Calculated properties

Sr2TiZrO6 (space group P4/mmm) by r²SCAN → atomic volume 13.1 A^3/atom
tetragonal ordered Sn0.2Si0.3Ge0.5 (space group I-4m2), -0.8% uniaxial strain along [110] by GGA-PBEsol → atomic volume 23.8 A^3/atom
tetragonal Ta3Nb3CN5 (space group P4mm) by GGA-PBEsol → atomic volume 10.6 A^3/atom
trigonal ordered Mg0.5Zn0.5O (space group P3m1) by GGA-PBE → atomic volume 12.3 A^3/atom
CrMoN2 (space group P-3m1) by GGA-PBEsol → atomic volume 8.8 A^3/atom
trigonal CdZn3SeTe3 (space group P3m1), at 3 GPa by GGA-PBEsol → atomic volume 26.5 A^3/atom
orthorhombic TiTaAl2 (space group Amm2) by SevenNet-l3i5 (machine-learned potential) → atomic volume 16.6 A^3/atom
orthorhombic ordered Si0.125Ge0.875 (space group Amm2) by LDA → atomic volume 22.3 A^3/atom
tetragonal TiIrO4 (space group I-4m2), +2% uniaxial strain along [110] by GGA-PBE → atomic volume 12.3 A^3/atom
trigonal Ge2SbBiS5 (space group P3m1) by rev-vdW-DF2 → atomic volume 22.8 A^3/atom
MgSn3O4 (space group P4mm), at 3 GPa by GGA-PBE → atomic volume 16.7 A^3/atom
quartz-type germanium(IV) oxide by GGA-PBE → atomic volume 14.4 A^3/atom [experiment: volume 13.54 Å³/atom (298 K, diffraction)]
tetragonal ordered Si0.5Ge0.25Sn0.25 (space group P-4m2), -3% uniaxial strain along [001] by GFN1-xTB (tight binding) → atomic volume 24.7 A^3/atom
Zr3TaS8 (space group P2/m) by PBE+D3(BJ) → atomic volume 20.7 A^3/atom
monoclinic Ga2Al2N3As (space group Pm) by PET-OMAD-S (machine-learned potential) → atomic volume 13.4 A^3/atom
hexagonal TlGaSeTe (space group P-6m2) by PBE+D3 → atomic volume 31.6 A^3/atom